simple cubic Bi by DFT-PBEsol => atomic volume 33.5 Å^3/atom [expt.: Bi (R-3m): volume 34.99 Å³/atom (4 K, diffraction)]
CoPdNiSi6 (Imm2, No. 44), -1.6% uniaxial strain along [010] by DFT (r2SCAN) => a-axis lattice constant 3.851 Å, unit-cell edge length b 5.495 Å, c-axis length 11.57 Å, mass per unit volume 5.325 g cm⁻³, mean distance to the closest neighbouring atom 2.324 Å, shortest Ni nearest-neighbour distance 2.333 Å
W4S3Se5 (P3m1, No. 156), +2% biaxial strain in the (0001) plane, other dimensions held by GFN1-xTB (tight binding) => m_h* (harmonic average over directions) 0.712 m_0, E(ε) − E(0) 9.503 meV atom⁻¹, average in-plane stress (σ_xx + σ_yy)/2 (tensile > 0) 4.057 GPa
VTaSi2 (Immm, No. 71) by DFT (r2SCAN) (remark: doubtful: it includes the strain energy of another functional's geometry) => ΔE_f -0.24 eV/atom
TiVO4 (Cmmm), +1.5% biaxial strain in the (100) plane by DFT-PBE => atomic volume 10.6 Å^3/atom
Hg5Se2Te3 (R3m) by Stillinger-Weber (force field) => atomic volume 31.4 Å^3/atom
Hf3ZrO8 (Amm2, No. 38), -2.4% uniaxial strain along [010], other dimensions held by DFT-PBE => CBM effective mass 0.93 m_0
FeB-type TiSi by DFT-PBE => density of states N(E) averaged over approximately E_F ± 0.2 eV 0.309 states/eV per atom